First-principles data

HSE06 run on Na2Ta2(P2O7)3 [P63/m] finished: calculated band gap = 5.22 eV
HSE06 run on C13H15NO4Zn [P-1] finished: calculated band gap = 3.12 eV
HSE06 run on CaBi2O(PO4)2 [Pnma] finished: calculated band gap = 3.87 eV
HSE06 run on Ta4V2C3S3 [C2/c] finished: calculated band gap = 0.00 eV
HSE06 run on Y3Te2 [R-3m] finished: calculated band gap = 0.00 eV
HSE06 run on tetragonal CsPb2Cl5 finished: calculated band gap = 4.79 eV; vs experiment: optical gap = 4.27 eV (tetragonal layered, optical absorption)
HSE06 run on Na3BeAlSi2O8 [P21212] finished: calculated band gap = 6.22 eV
r2SCAN+rVV10 run on Cs3RbAu6S5 [P31m] finished: calculated band gap = 2.45 eV
HSE06 run on Li2VO(P2O7) [P21/c] finished: calculated band gap = 4.23 eV
HSE06 run on AlPSe3 [C2/m] finished: calculated band gap = 1.39 eV
HSE06 run on Tl2MnCl5 [Cm] finished: calculated band gap = 1.91 eV
HSE06 run on K5OBr2Cl [Immm] finished: calculated band gap = 2.48 eV
r2SCAN run on Y2O(CN2)2 [C2/c] finished: calculated band gap = 3.91 eV
HSE06 run on Rb2W2O7 [P21/c] finished: calculated band gap = 3.93 eV
r2SCAN run on Ba2AlTe3O12 [R-3m] finished: calculated band gap = 0.00 eV
HSE06 run on Ag3BrCl2 [Cc] finished: calculated band gap = 2.34 eV